Computed values

Q: What does GGA-PBE give for Si4GeC3 [Cm]?
A: The volume per atom is 13 Å3/atom.

Task: estimate the DFT-LDA result for GeSi3O8 [C2].
Answer: volume per atom 13 Å3/atom

Q: What does PET-OMat-S (machine-learned potential) give for NiCo2Ir [P3m1]?
A: The volume per atom is 12 Å3/atom.

Q: What does GGA-PBEsol give for AlInO3 [I4/mcm]?
A: The volume per atom is 10 Å3/atom.

Q: What does PET-OMat-S (machine-learned potential) give for Ti2ZrHfSi4 [Pm] ((001) plane strained biaxially by +1%)?
A: The volume per atom is 16 Å3/atom.

Q: What does bond-order (force field) give for Cd4SeTe3 [Cc]?
A: The volume per atom is 32 Å3/atom.

Task: estimate the GGA-PBE result for GaYN2 [P3m1] (at a pressure of 3 GPa).
Answer: volume per atom 15 Å3/atom

Task: estimate the GGA-PBE result for TiScN2 [Pmmn] (+2% strain applied along the [010] axis).
Answer: volume per atom 11 Å3/atom

In experiments on GaAgO2 (Pna21), the volume is 13.59 Å³/atom (293 K, diffraction).
Q: What does PET-OMAD-S (machine-learned potential) give for 2H-GaAgO2 [P6_3/mmc]?
A: The volume per atom is 12 Å3/atom.

Q: What does GGA-PBE give for BaSrTi2O6 [P4/mmm]?
A: The volume per atom is 13 Å3/atom.

Task: estimate the GGA-PBEsol result for WGe2 [I4/mmm] (-0.5% biaxial strain in the (100) plane).
Answer: volume per atom 15 Å3/atom

In experiments on unstrained CsPbBr3 (Pm-3m), the volume is 40.45 Å³/atom (diffraction).
Task: estimate the CHGNet 0.3.0 (machine-learned potential) result for cubic CsPbBr3 [Pm-3m] (-2.4% uniaxial strain along [110]).
Answer: volume per atom 44 Å3/atom

Q: What does rev-vdW-DF2 give for Ge2Sb4Se3Te5 [R3m] ((0001) plane strained biaxially by +1.5%)?
A: The volume per atom is 29 Å3/atom.

In the lab, InTe (Fm-3m) shows a volume of 29.22 Å³/atom (diffraction).
Q: What does r²SCAN give for InTe [Fm-3m]?
A: The volume per atom is 30 Å3/atom.

Task: estimate the GGA-PBE result for Ni2Ir3CoSi3 [P3m1].
Answer: volume per atom 15 Å3/atom

Experiment gives Pt (Fm-3m) a volume of 15.09 Å³/atom (diffraction).
Task: estimate the AM05 result for body-centered cubic Pt.
Answer: volume per atom 15 Å3/atom